Ba3ReN4F in I4/mcm; r²SCAN; magnetic moment 0.0 μB per atom
ScRh6SiP3 in P-6; r2SCAN, from the optical spectrum; plasma energy of the free electrons 2.26 eV
Sr2Au2O5 in P4_2/m, #84; r²SCAN; formation energy -1.6 eV per atom
Na3Ir(NO2)6 in R-3m; r²SCAN; formation energy -0.8 eV per atom
LaAl2Si2 in P-3m1, #164; r²SCAN; formation energy -0.5 eV per atom
ErNb4C5 in R-3m, #166; isotropic Eliashberg theory in PBEsol; superconducting temperature by isotropic Eliashberg theory 9.8 K
BaSm2O4 in Pnma, #62; r²SCAN; volume 17 Å³ per atom
Zr5Tl3Sb in P6_3/mcm, #193; a learned potential, quasi-harmonic to first order, on a structure that the potential relaxed and DFT didn't; mean linear thermal expansion at 300 K by a learned potential 11.4 10⁻⁶/K; mean linear thermal expansion from 300 to 1000 K by a learned potential 11.6 10⁻⁶/K; mean Grüneisen parameter at 300 K by a learned potential 1.95; thermal pressure coefficient at 300 K by a learned potential 3.51 MPa/K; thermal expansion along a at 300 K by a learned potential 11.1 10⁻⁶/K; thermal expansion along b at 300 K by a learned potential 11.1 10⁻⁶/K
ThCo2Si2 in I4/mmm, #139; r²SCAN; width of the hyperbolic range of photon energy 0.00 eV; chroma C* 2; lightness L* 70; redness a* -1; yellowness b* -1; least plasma energy over polarisations 3.82 eV
Cu2WSe4 in Pma2; r2SCAN+D4; magnetic moment 0.0 μB per atom
Na2Pb2O3 in R3c, #161; r²SCAN; formation energy -1.3 eV per atom
KNbWO6 in Ima2; r²SCAN; volume 16 Å³ per atom
antiperovskite Fe3SnN in Pm-3m; PBE; magnetic moment 1.0 μB per atom
Na2NiRhGe2 in P-4m2, #115; r²SCAN (remark: the magnetic order is undecided); magnetic moment 0.0 μB per atom
LiPbSb in P4/nmm, #129; r²SCAN; calculated band gap 0.4 eV
KNa4Cl5 in I4/m, #87; HSE06; calculated least direct gap 6.51 eV
Hf(SCN)2S in C2/m, #12; r2SCAN+rVV10; density 3.19 g/cm³; energy above competing phases 316 meV/atom; cohesive energy 5.51 eV/atom
BiOAt in Pnma, #62; HSE06; calculated band gap 2.0 eV
LuPaO4 in R-3m, #166; r²SCAN; electronic permittivity 4.97; lowest optical vibration at Γ 92 cm⁻¹; highest vibration at Γ, with the longitudinal shift 639 cm⁻¹
zircon-type PbThV2O8 in I-4m2, #119; r²SCAN; density-of-states mass of the electrons 1.50 mₑ; electron mass in the lightest direction 1.54 mₑ; electron mass in the heaviest direction 1.59 mₑ; electrons' distance to the next band at their edge 0.59 eV; density-of-states mass of the holes 2.05 mₑ; hole mass in the lightest direction 0.99 mₑ
Ca2Ni(CN2)N in P4/mbm, #127; r2SCAN+rVV10; density 3.38 g/cm³; energy above competing phases 271 meV/atom; cohesive energy 5.16 eV/atom; states at Fermi level 0.11 per eV per atom
ZrNbO2Cl4 in P-1, #2; the Bethe-Salpeter equation (on r2SCAN's bands); binding energy of the lowest singlet exciton by the Bethe-Salpeter equation 0.995 eV; separation of the first bright exciton from the lowest singlet 538 meV; total oscillator strength of the first bright exciton 0.89 per nm³; best-polarised oscillator strength of the first bright exciton 2.7 per nm³; height of the lowest singlet exciton above the lowest triplet 392.0 meV
K2AgAsBr6 in Fm-3m, #225; r2SCAN+rVV10; formation energy -1.0 eV per atom
BaSrTiGeO6 in Pmmm; r2SCAN+rVV10; magnetic moment 0.0 μB per atom
BeC7N2 in I-4m2, #119; r²SCAN; density 3.45 g/cm³; cohesive energy 6.72 eV/atom
Ba2Mg17 in R-3m, #166, compare: elements; LDA; volume in LDA 25.01 Å³ per atom; formation energy in LDA -0.071 eV per atom
LiAlH4 in I-4, #82; r²SCAN; volume 15 Å³ per atom; vs lab value: LiAlH4 (P21/c): volume 11.47 Å³/atom (diffraction)
Y2Zr3O9 in P1, #1; HSE06 (remark: without LO-TO splitting); highest zone-center phonon 810 cm⁻¹
Ag2PtBr6 in R-3, #148; r2SCAN+rVV10; density 6.31 g/cm³; energy above competing phases -41 meV/atom; cohesive energy 2.78 eV/atom
Ba2OSe in P4/nmm, #129; HSE06+D3; formation energy -2.5 eV per atom
ZnNi(CN)4 in Cccm, #66; r²SCAN; volume 17 Å³ per atom
Sr2LaN2 in R-3m, #166; PBEsol; volume 24 Å³ per atom